Calculated properties

RuCd2 [P4/mmm] by PBEsol+SOC -> calculated band-gap energy 0.00 eV
indium gallium aluminum arsenide (In2GaAl2As5) [I-4m2, No. 119] by hybrid DFT (HSE06) -> calculated band-gap energy 1.36 eV
Pt-Ir compound PtIr2 [P-3m1, No. 164] by hybrid DFT (HSE06) -> calculated band-gap energy 0.00 eV
Ag2GeS2Te [Imm2] by PBE0-1/3+SOC -> calculated band-gap energy 2.22 eV
hafnium oxide [Pca21, No. 29] by DFT (r2SCAN) -> calculated band-gap energy 4.94 eV [expt.: HfO2 (monoclinic, P21/c): band gap = 5.7 eV]
lithium silver gold telluride (Li4AgAu3Te4) [C2/m, No. 12] by hybrid DFT (HSE06) -> calculated band-gap energy 1.59 eV
C5 Si4 Zr1 [P3m1, No. 156] by DFT (r2SCAN) -> calculated band-gap energy 1.26 eV
Cs3Bi3SeS5 [Cm] by r2SCAN+D4 -> calculated band-gap energy 1.46 eV
trigonal selenium, +0.8% biaxial strain in the (11-20) plane by r2SCAN+D3(BJ) -> calculated band-gap energy 1.03 eV [expt.: unstrained Se (P3121): band gap = 1.74 eV]
β-lithium aluminide [Fd-3m, No. 227], +0.75% biaxial strain in the (110) plane by hybrid DFT (HSE06) -> calculated band-gap energy 0.00 eV [expt.: unstrained LiAl (NaTl type, Fd-3m): band gap = 0 eV (metallic, no gap)]
Br3 Cl1 F4 Rb2 Sc2 [I4mm, No. 107], -3% biaxial strain in the (001) plane by AM05 -> calculated band-gap energy 3.44 eV
baddeleyite-type NbNO by DSH -> calculated band-gap energy 2.91 eV [expt.: NbNO (P21/c): band gap = 2.1 eV (film)]
yttrium scandium oxide (Y3ScO6) [R-3, No. 148] by DSH -> calculated band-gap energy 7.56 eV
SiS2 [P3221], at 3 GPa by hybrid DFT (HSE06) -> calculated band-gap energy 3.29 eV
Mg2Si [Fm-3m], +2.4% uniaxial strain along [001], other dimensions held by DFT-PBEsol (remark: doubtful: the gap is so narrow that the bands may be crossed or inverted) -> calculated band-gap energy 0.07 eV [expt.: unstrained Mg2Si (antifluorite, Fm-3m): band gap = 0.77 eV (0 K, indirect)]
Zr-Ga-Cd compound ZrGaCd2 [I4/mmm, No. 139], on the lattice of ZrGaTl2 by TM -> calculated band-gap energy 0.00 eV
V-Pb compound V2Pb [I4/mmm, No. 139], on the lattice of Ta2Pb by DFT (LDA) -> calculated band-gap energy 0.00 eV
Ru-Ni-Al compound Ru3Ni2Al5 [P2/m, No. 10] by AM05 -> calculated band-gap energy 0.00 eV
Ti-Ni-Au compound Ti2NiAu [P4mm, No. 99], +2.4% biaxial strain in the (100) plane by hybrid DFT (HSE06) -> calculated band-gap energy 0.00 eV
Cd1 Cl2 H2 O2 Pb1 [P3m1, No. 156] by hybrid DFT (HSE06) -> calculated band-gap energy 3.34 eV
Al3 N1 O3 [R-3m, No. 166] by HISS -> calculated band-gap energy 6.94 eV
Ca1 Ge2 Se4 Sr1 [P2/m, No. 10], +2.4% biaxial strain in the (001) plane by DD-r2SCANH -> calculated band-gap energy 2.01 eV
alpha-NaS [P-62m] by hybrid DFT (HSE06) -> calculated band-gap energy 2.01 eV
Ag2CuAuGa8 [I4/mmm] by HSE12s -> calculated band-gap energy 0.00 eV